First-principles data

PET-MAD-S 1.6 (machine-learned potential) predicts that monoclinic Zn<sub>2</sub>SnGeN<sub>4</sub> [Pc] (under uniaxial strain of +1.5% in the [001] direction) has a ΔE vs. the undeformed cell of 1.868 meV/atom and a σ (uniaxial, tension positive) of 3.306 GPa.

MACE-MPA-0+D3(BJ) (machine-learned potential) predicts that ScInGa2O6 [P-3m1] has a cell volume per atom of 11.5 Å3/atom.

r2SCAN predicts that orthorhombic PtPdGeSi [Pmc2<sub>1</sub>] (under uniaxial strain of +1.6% in the [001] direction) has a longest Pt–neighbour distance in the first coordination sphere of 2.956 Å and a mean strain normal to the load axis of -0.519 %.

PBE predicts that hexagonal Ni<sub>3</sub>CuIn<sub>2</sub> [P-6m2] has a cell volume per atom of 14.4 Å3/atom.

PBEsol gives orthorhombic TaNb<sub>2</sub>N<sub>3</sub> [Amm2] (remark: doubtful: it includes the strain energy of another functional's geometry) an E<sub>f</sub> of -1.60 eV per atom.

PBEsol predicts that L12 MnPt3 [Pm-3m] has a magnetic moment per atom of 1.05 μ_B/atom. Experimentally, MnPt3 (Pm-3m) has a saturation moment per atom of 1.03 μB (Cu3Au type, 77 K).

r2SCAN gives monoclinic ScAl<sub>3</sub>O<sub>6</sub> [Cm] (remark: doubtful) an electron band mass of 1.47 m₀.

LDA gives cubic TiAl<sub>3</sub>N<sub>4</sub> [P-43m] a bulk modulus B<sub>0</sub> of 201 GPa.

PBE predicts that tetragonal LiLaO<sub>2</sub> [P4/mmm] (remark: doubtful: it includes the strain energy of another functional's geometry) has an E<sub>f</sub> of -2.66 eV per atom.

PW91 gives monoclinic HfO2 [P21/c] an electron band mass of 1.47 m₀.

PBEsol gives a sheet of GeSnS2Se2 (-2.4% uniaxial strain along a shortest lattice vector) (remark: doubtful: the gap is so narrow that the bands may be crossed or inverted) a calculated smallest valence-to-conduction band gap at the same k-point of 0.508 eV.

r2SCAN gives orthorhombic ordered Cd<sub>0.8</sub>Zn<sub>0.2</sub>Te [Imm2] (under biaxial strain of -3% in the (001) plane, other dimensions fixed) a nearest-neighbor distance averaged over all atoms of 2.710 Å, a shortest center-to-vertex distance in the Te coordination polyhedron of 2.603 Å and a longest Te–neighbour distance in the first coordination sphere of 2.789 Å.

r2SCAN predicts that orthorhombic YbSi [Cmcm] (+1% equibiaxial strain in (100)) has a cell volume per atom of 23.2 Å3/atom.

PBE predicts that α-cristobalite silicon(IV) oxide [P4<sub>1</sub>2<sub>1</sub>2] (under uniaxial strain of -1.5% in the [001] direction) (remark: without LO-TO splitting) has a highest phonon wavenumber at q = 0 (without LO–TO splitting) of 1167 cm-1. Measurements on unstrained SiO2 (P41212) find a highest zone-centre phonon of 1196 cm⁻¹ (powder, infrared spectroscopy).

PET-MAD-S 1.6 (machine-learned potential) gives PdAuSn6Bi2 [P2] (-1.2% biaxial strain in the (100) plane) a cell volume per atom of 25.9 Å3/atom.

GFN1-xTB (tight binding) predicts that cubic Ti<sub>3</sub>NbC<sub>4</sub> [P-43m] has a cell volume per atom of 12.0 Å3/atom.

PBEsol gives stannite copper manganese tin sulfide [I-42m] a cell length a of 5.415 Å, a unit-cell parameter c of 10.68 Å, a crystal density of 4.550 g/cm³, a nearest-neighbor distance averaged over all atoms of 2.304 Å, a shortest center-to-vertex distance in the Sn coordination polyhedron of 2.458 Å and a longest Sn–neighbour distance in the first coordination sphere of 2.458 Å. Measurements on Cu2MnSnS4 (I-42m) find a = 5.49, c = 10.72 Å (stannite, 300 K) and a density of 4.343 g/cm³ (tetragonal, X-ray density).

MACE-MPA-0 (machine-learned potential) predicts that rhombohedral Mg<sub>2</sub>AsI [R3m] (under uniaxial strain of -1.5% in the [11-20] direction) has a ΔE vs. the undeformed cell of 0.946 meV/atom and a σ (uniaxial, tension positive) of -0.626 GPa.

LDA gives fluorite-type PtIn<sub>2</sub> a frequency of the lowest Γ-point optical mode (negative values denote imaginary frequencies) of 142.6 cm-1.

PBEsol gives tetragonal ordered Ge<sub>0.25</sub>Si<sub>0.75</sub> [P-4m2] a calculated smallest valence-to-conduction band gap at the same k-point of 0.530 eV.

r2SCAN gives rhombohedral Lu<sub>2</sub>Zn<sub>17</sub> [R-3m] a mean density of states in a window of roughly ±0.4 eV centred on E<sub>F</sub> of 0.211 states/eV per atom.

PET-MAD-S 1.6 (machine-learned potential) gives orthorhombic Pt<sub>2</sub>GaSb [Pmn2<sub>1</sub>] a cell volume per atom of 18.0 Å3/atom.

WC gives orthorhombic TaWMo<sub>2</sub> [Cmm2] a mean density of states in a window of roughly ±0.2 eV centred on E<sub>F</sub> of 0.435 states/eV per atom and an avg. Fermi velocity v<sub>F</sub> of 7.106 10⁵ m/s.

PBEsol gives CuAu-ordered Ga2SbAs [P-4m2] a cell volume per atom of 25.6 Å3/atom.

r2SCAN gives tetragonal ScLuAl<sub>2</sub>O<sub>6</sub> [I-42m] a cell volume per atom of 9.6 Å3/atom.

PBEsol predicts that monoclinic GaB<sub>3</sub>P<sub>4</sub> [Cm] (remark: doubtful: the gap is so narrow that the bands may be inverted) has a reciprocal of the direction-averaged inverse hole effective mass of 0.271 m₀.

r2SCAN predicts that cubic ordered Hf<sub>0.25</sub>Zr<sub>0.75</sub>S<sub>2</sub> [P-43m] has a crystal density of 4.766 g/cm³, a nearest-neighbor distance averaged over all atoms of 2.533 Å, a cell length a of 6.274 Å and a mean bond length between the S site and its 10 nearest neighbours of 3.009 Å.

MACE-MPA-0 (machine-learned potential) predicts that Pb2ZrNbO6 [R3m] has a polycrystalline shear modulus in the Voigt-Reuss-Hill approximation of 33.76 GPa, a Young's modulus E in the Hill approximation of 92.13 GPa, an elastic stiffness c11 of 185.1 GPa, an elastic stiffness c12 of 91.71 GPa, an elastic stiffness c13 of 79.61 GPa and an elastic stiffness c33 of 154.7 GPa.

HSE06@PBE gives cubic BaCaHf<sub>2</sub>O<sub>6</sub> [Fm-3m] a calculated smallest valence-to-conduction band gap at the same k-point of 5.425 eV.

r2SCAN gives LaLuAl2O6 [P4/nbm] a reciprocal of the direction-averaged inverse hole effective mass of 1.167 m₀.

PET-OMat-S+D3(BJ) (machine-learned potential) predicts that rhombohedral TaSbMo<sub>2</sub>O<sub>11</sub> [R3m] has a frequency of the lowest Γ-point optical mode (negative values denote imaginary frequencies) of -57.75 cm-1.

PET-OMat-S (machine-learned potential) gives rhombohedral Sn<sub>2</sub>Pb<sub>2</sub>CGe<sub>3</sub> [R3m] a frequency of the lowest Γ-point optical mode (negative values denote imaginary frequencies) of 24.39 cm-1.